Calculated properties

| formula | symmetry | theory | V/N [A^3/atom] | experiment |
|---|---|---|---|---|
| monoclinic Ba2InUS6 | P2_1/c | r2SCAN meta-GGA | 26.5 | - |
| monoclinic In4Te7Se3 | Pm | r²SCAN+rVV10 | 32.0 | - |
| orthorhombic Ag2MgGeTe4 | Pmn2_1 | r2SCAN meta-GGA | 31.9 | - |
| KIn3Cl6 | Pmc21 | r²SCAN+rVV10 | 28.5 | - |
| half-Heusler MgAuSn | F-43m | r2SCAN meta-GGA | 22.2 | volume = 21.95 Å³/atom (diffraction) |
| InAl2S4 | Fd-3m | r2SCAN meta-GGA | 20.4 | - |
| orthorhombic HgAs2 | Pna2_1 | r2SCAN meta-GGA | 27.6 | - |
| Y5Sn2Se5 | I4/mmm | r2SCAN meta-GGA | 25.1 | - |
| monoclinic Sm3O3(PO4) | C2/m | r2SCAN meta-GGA | 14.7 | - |
| Ti6In2N | I4/mmm | r2SCAN meta-GGA | 16.1 | - |
| E-phase TiNiSi | - | r2SCAN meta-GGA | 13.0 | volume = 13.19 Å³/atom (diffraction) |
| CrTe | R-3m | r2SCAN meta-GGA | 23.7 | CrTe (P63/mmc): volume = 21.31 Å³/atom (diffraction) |
| Rh2Te | I4/mmm | r2SCAN meta-GGA | 18.5 | - |
| orthorhombic Lu3Sc4MgIr8 | Pmmm | r2SCAN meta-GGA | 17.1 | - |
| monoclinic Si2Te3 | C2/m | HSE06 hybrid DFT | 39.2 | - |
| protoenstatite (MgSiO3) | - | r2SCAN meta-GGA | 10.8 | volume = 11.19 Å³/atom (diffraction) |
| monoclinic MnCu7 | C2/m | r2SCAN meta-GGA | 11.8 | - |
| hexagonal Sc2AsTe | P6_3/mmc | r2SCAN meta-GGA | 22.9 | - |
| tetragonal AcCdGa3 | I-4m2 | r2SCAN meta-GGA | 22.6 | - |
| Mg2Sb3(BF4)4F9 | P3 | r²SCAN+rVV10 | 12.6 | - |
| CuPt-ordered InGaP2 | R3m | HSE06 hybrid DFT | 23.0 | - |
| orthorhombic LaB3O6 | Pca2_1 | r2SCAN meta-GGA | 8.9 | LaB3O6 (C2/c): volume = 10.60 Å³/atom (diffraction) |
| MgPd3O7 | R-3 | r²SCAN+rVV10 | 11.7 | - |
| rhombohedral Mo3C2 | R-3m | r2SCAN meta-GGA | 11.7 | - |
| α-B2O3 | P3_121 | r2SCAN meta-GGA | 9.1 | volume = 9.05 Å³/atom (diffraction) |
| V2O5 | P4/n | r2SCAN meta-GGA | 12.6 | V2O5 (Pmmn): volume = 12.80 Å³/atom (292 K, diffraction) |
| hexagonal YNbN2 | P6_3/mmc | r2SCAN meta-GGA | 12.2 | - |
| β-LuBO3 | - | r2SCAN meta-GGA | 11.3 | volume = 11.31 Å³/atom (diffraction) |
| monoclinic Ca7Pb6La2Ge6Si3O34 | Pm | r2SCAN meta-GGA | 15.2 | - |
| Sr3CaB8O16 | P2 | r2SCAN meta-GGA | 11.9 | - |
| orthorhombic V3SiB4 | Pmmm | DFT (PBEsol) | 8.7 | - |
| cubic GeBr2Cl2 | F-43m | r²SCAN+rVV10 | 32.1 | - |